Calculated properties

## cobalt distannide (CoSn₂) (I4/mcm)
WC results
DOS within ~0.4 eV of EF: 0.582 states/eV per atom

## Ag₂HgSiTe₄ (I-42m)
HSE12 results
calculated band gap Eg: 0.95 eV

## Hf3S2Se3Te (P3m1), -0.8% biaxial strain in the (0001) plane
HSE06+D3(BJ) results
calculated band gap Eg: 0.00 eV

## VNbMoP₃ (R3)
HSE06 results
remark: without LO-TO splitting
maximum zone-center phonon frequency (no LO-TO splitting): 428 cm-1

## MgCd₂S₃ (P3m1), +1.2% isotropic strain within the (0001) plane
GGA-PBEsol results
conduction-band effective mass: 0.16 m₀

## CaNbO₃ (R-3c)
TPSS results
589 nm reflectivity: 3.316 %
n at 589 nm: 0.876
extinction coefficient κ (λ = 589 nm): 0.324
n at 193 nm: 1.646
extinction coefficient κ (λ = 193 nm): 1.113

## NiCu (Pm-3m)
OFR2 results
net magnetization: 0.09 μ_B/atom

## MgGeAs2O8 (C2/m)
DD-RSH-CAM results
calculated band gap Eg: 6.23 eV

## In₂AlAsSb₂ (P3m1)
r²SCAN results
remark: without LO-TO splitting
maximum zone-center phonon frequency (no LO-TO splitting): 344 cm-1

## In₆ZnGeN₈ (P-42m)
GGA-PBEsol results
remark: without LO-TO splitting
maximum zone-center phonon frequency (no LO-TO splitting): 654 cm-1

## YCd2PO6 (R-3)
SevenNet-0 (machine-learned potential) results
remark: without LO-TO splitting
maximum zone-center phonon frequency (no LO-TO splitting): 767 cm-1

## gamma-lithium metaborate
WC results
volume per atom: 7.3 Å³ per atom
lab value: LiBO2 (P21/c): volume 9.26 Å³/atom (diffraction)

## Mn₅Al (P4/mmm)
GGA-PBEsol results
wavenumber of the lowest-lying optical phonon at the Brillouin zone centre (negative if imaginary): 146.6 cm-1

## Ba₂CoIr₃As₄ (C222)
r²SCAN results
D_calc: 9.499 g cm⁻³
mean nearest-neighbor separation: 2.590 Å
a-axis lattice constant: 5.757 Å
unit-cell parameter b: 12.77 Å
unit-cell edge length c: 5.753 Å
average bond length from Ir to its 4 closest atoms: 2.449 Å

## Nb₂AlMo (P4/mmm)
r²SCAN results
electron-phonon resistivity at 300 K: 37.2 μΩ cm

## Mn₃Ni (Pm-3m)
optB88-vdW results
remark: doubtful
DOS within ~0.2 eV of EF: 1.327 states/eV per atom
average Fermi velocity: 2.778 10⁵ m/s

## BaRhCoAs₂ (I-4m2)
HSE06 results
calculated band gap Eg: 0.00 eV

## Hf₂CTe (R-3m)
r²SCAN results
remark: doubtful
Drude plasma frequency for light polarized along c: 1.718 eV
ρ0λ averaged over transport directions: 27.69 10⁻¹⁶ Ω m²
product of resistivity and electron mean free path along the c direction: 63.04 10⁻¹⁶ Ω m²

## Rb2LiIrBr6 (P-3m1), -2.4% biaxial strain in the (11-20) plane
GGA-PBEsol results
wavenumber of the lowest-lying optical phonon at the Brillouin zone centre (negative if imaginary): 21.76 cm-1
mean high-frequency relative permittivity: 3.747
mean long-wavelength refractive index: 1.936

## Ti₃Al₂ (R-3m)
GGA-PBEsol results
polycrystalline transverse sound velocity: 3.470 km/s
Debye temperature from elastic constants: 458.2 K

## Ga₂AlN₃ (Cmc2₁)
HISS results
calculated smallest direct gap: 4.918 eV
lab value: Ga2AlN3 (alloy, P63mc): band gap 4.09 eV (film, photoluminescence peak)

## cuprostibite (dicopper antimonide)
MS-PBEl results
enthalpy of formation: -0.02 eV/atom
lab value: formation enthalpy -12 kJ/mol, or -0.04 eV/atom (thermochemical compilation)

## Zn₅Cu₄ (I4/mmm), at the lattice parameters of Au₅Cu₄
GGA-PBEsol results
DOS within ~0.2 eV of EF: 0.240 states/eV per atom

## Zn2Cd2SSe2Te (P1)
GAM results
remark: doubtful: it includes the strain energy of another functional's geometry
enthalpy of formation: -0.44 eV/atom

## Ni₂Cu₂Al (I4/mmm)
PET-OMat-S (machine-learned potential) results
volume per atom: 11.6 Å³ per atom

## ZrCdGa₂ (P4/mmm)
GGA-PBEsol results
Debye temperature from elastic constants: 336.1 K

## inverse Heusler Mn₂FeGa (F-43m), -1% isotropic strain within the (001) plane
HSE06 results
net magnetization: 2.85 μ_B/atom
lab value: unstrained Mn2FeGa (tetragonal Heusler (D0_22-type), I4/mmm): saturation moment per atom 0.1775 μB (5 K, magnetometry)

## CdRhF₆ (R-3)
HSE06 results
calculated band gap Eg: 2.19 eV

## B₅N₄P (I-4)
HSE06 results
remark: doubtful
conduction-band effective mass: 0.35 m₀

## AlB₃N₄ (P-43m)
GGA-PBEsol results
GH: 242.2 GPa
Young's modulus (Voigt–Reuss–Hill average): 579.3 GPa
C11: 559.8 GPa
C12: 196.0 GPa
C44: 293.5 GPa

## lithium iodate (LiIO₃) (P6₃), at 5 GPa
r²SCAN results
volume per atom: 11.9 Å³ per atom
lab value: LiIO3 (P63) at ambient pressure: volume 13.44 Å³/atom (diffraction)

## Ca₂PdSn (P4/mmm)
PET-OMAD-S (machine-learned potential) results
GH: 25.02 GPa
Young's modulus (Voigt–Reuss–Hill average): 63.80 GPa
C11: 74.65 GPa
C12: 23.73 GPa
C13: 38.27 GPa
C33: 79.05 GPa